Calculated properties

DFT-r2SCAN predicts that Co3 Cu4 Ni3 in P3m1, trigonal has an E_f of 0.02 eV atom⁻¹.

DFT-r2SCAN predicts that Al3 As5 B1 Ga1 in Imm2, orthorhombic (remark: doubtful: it includes the strain energy of another functional's geometry) has an E_f of -0.36 eV atom⁻¹.

DFT-HSE06 predicts that α-CaAlF5 in C2/c has an E_f of -3.90 eV atom⁻¹.

DFT-PBEsol gives In3 Pd2 in P-3m1, trigonal an E_f of -0.51 eV atom⁻¹. Experimentally, In3 Pd2 (P-3m1) has a formation enthalpy of -285 kJ/mol (300 K, high-temperature direct drop calorimetry).

vdW-DF3-opt1 predicts that stannite-type CuZn2InS4 has an E_f of -0.74 eV atom⁻¹.

DFT-HSE06 predicts that O12 Pb4 Sn1 Ti2 Zr1 in Fmm2, orthorhombic has an E_f of -2.16 eV atom⁻¹.

MACE-MPA-0 (machine-learned potential) predicts that Ba2 Br3 Cl4 Cs4 I1 in Amm2, orthorhombic has an E_f of -2.16 eV atom⁻¹.

SOGGA gives Co2 Mo1 Rh3 Ru1 Ta1 in Pm, monoclinic an E_f of -0.27 eV atom⁻¹.

DFT-PBEsol gives Ga2 Pt2 Sc1 Sr1 in P-3m1, trigonal an E_f of -0.96 eV atom⁻¹.

r²SCAN+rVV10 gives a two-dimensional structure of O4 Pt1 Sn1 in C2/m, monoclinic (1L) (remark: doubtful: it includes the strain energy of another functional's geometry) an E_f of -1.11 eV atom⁻¹.

AM05 gives C8 Si5 Ti3 in P3m1, trigonal (remark: doubtful: it includes the strain energy of another functional's geometry) an E_f of -0.09 eV atom⁻¹.

SG4 gives Ge3 Si1 in P21/m, monoclinic (remark: doubtful: it includes the strain energy of another functional's geometry) an E_f of 0.02 eV atom⁻¹.

DFT-r2SCAN predicts that Ba4 Se1 Te3 in Im-3m, cubic has an E_f of -1.99 eV atom⁻¹.

DFT-HSE06 predicts that Bi1 In1 Se3 in Pnma, orthorhombic has an E_f of -0.50 eV atom⁻¹.

DFT-HSE06 gives B2 Co1 La1 Ru1 in I-4m2, tetragonal (remark: doubtful: it includes the strain energy of another functional's geometry) an E_f of -0.44 eV atom⁻¹.

DFT-PBEsol gives La1 Mg2 Pt2 in I4/mmm, tetragonal an E_f of -0.84 eV atom⁻¹.